At the r2SCAN level, GaCo4Fe3 (P4/mmm) (remark: without LO-TO splitting) shows a highest optical phonon frequency at Γ of 307 cm^-1.
At the LAK level, VW (Pm-3m) shows a calculated band gap of 0.00 eV.
At the r2SCAN level, Al2In3P4Sb (R3m) (at the lattice parameters of In3Al2As4Sb) shows a mean nearest-neighbour (NN) spacing of 2.568 angstrom and a mean distance d_avg of the 4 nearest atoms from the P site of 2.582 angstrom.
According to PBEsol, K2Li2PbO4 (C2/m) has a formation energy of -1.49 eV atom⁻¹.
At the HISS+SOC level, Ag2YLaSr2Se6 (Cm) (at the lattice parameters of Sr2YLuAg2Se6) shows a calculated band gap of 1.58 eV.
Experimentally, PdSe2 (Pbca) has a volume of 21.20 Å³/atom (diffraction). At the r²SCAN+SOC level, 1T-palladium diselenide (P-3m1) shows an average volume per atom of 20.5 A^3/atom.
At the r²SCAN+D4 level, Rb4OSe (P4/mmm) shows an average volume per atom of 33.7 A^3/atom.
According to PBEsol, Na2KSbSeS3 (Cm) has a formation energy of -0.82 eV atom⁻¹.
When NiWO4 (P2/c) is measured, the ordered moment is 2.25 μB (single crystal, for Ni, single-crystal neutron diffraction). According to r2SCAN, monoclinic nickel tungstate (remark: not the ground state) has a highest spin magnetic moment among all atomic sites of 1.677 μB.
At the PET-OMat-S (machine-learned potential) level, V2NbTa3C6 (P4mm) shows a lowest zone-center optical phonon frequency (negative if imaginary) of 85.94 cm^-1.
At the PBEsol level, MgK2GeSe4 (I-42m) shows a bulk modulus B of 24 GPa.
According to r2SCAN, PbHg2Sn3S6 (P-31m) has a density of 6.565 g/cm³, a mean nearest-neighbour (NN) spacing of 2.779 angstrom, an a-axis lattice constant of 6.435 angstrom, a c lattice constant of 8.160 angstrom, an average distance between Hg and its 12 nearest neighbours of 3.535 angstrom and an average distance between Pb and its 12 nearest neighbours of 3.497 angstrom.
At the PBEsol level, Cd3Hg2S3Se2 (R3m) shows an average volume per atom of 26.4 A^3/atom.
Experiment gives unstrained GaP (F-43m) a volume of 20.24 Å³/atom (diffraction). According to LDA, wurtzite gallium phosphide (P63mc) (biaxial ε_∥ = +1.5%, (11-20) plane) has an average volume per atom of 20.5 A^3/atom.
At the PET-OMAD-S (machine-learned potential) level, MgPd2Zr (P63/mmc) (remark: without LO-TO splitting) shows a highest optical phonon frequency at Γ of 317 cm^-1.
According to r²SCAN+D3(BJ), OI2 (I41/amd) has a DOS within ~0.4 eV of E_F of 0.597 states/eV per atom.
At the PET-OMat-S (machine-learned potential) level, Al3Ga2PtSc3 (P-62m) shows an elastic constant C44 of 87.92 GPa, a ν_H of 0.212, a longitudinal sound velocity v_l (polycrystalline) of 5.785 km s⁻¹, a shear sound speed (polycrystalline) of 3.496 km s⁻¹ and a Debye temperature from elastic wave velocities of 439.7 K.
At the HSE06+D3(BJ) level, PbZr2GeS6Se2 (Cm) (+1% biaxial strain parallel to (100), zero out-of-plane strain) shows a calculated band gap of 1.16 eV.
According to r²SCAN+rVV10, Pd2PtZr (P4/mmm) has an average volume per atom of 16.0 A^3/atom.
According to HSE06, ZrSrAs2O8 (C2/m) has a calculated band gap of 5.47 eV.
At the PBEsol level, Al2GaYN4 (Pmm2) (at the lattice parameters of ScGaAl2N4) (remark: without LO-TO splitting) shows a highest optical phonon frequency at Γ of 738 cm^-1.
At the PBEsol level, SnSi3C2Ge2 (Pmm2) shows a lowest zone-center optical phonon frequency (negative if imaginary) of 53.38 cm^-1.
At the OFR2 level, Ru2CuZn (P4mm) shows a formation energy of 0.01 eV atom⁻¹.
At the PBEsol level, InScS2 (R3m) shows an elastic constant C44 of 23.84 GPa, a ν_H of 0.264, a longitudinal sound velocity v_l (polycrystalline) of 4.639 km s⁻¹, a shear sound speed (polycrystalline) of 2.625 km s⁻¹ and a Debye temperature from elastic wave velocities of 312.4 K.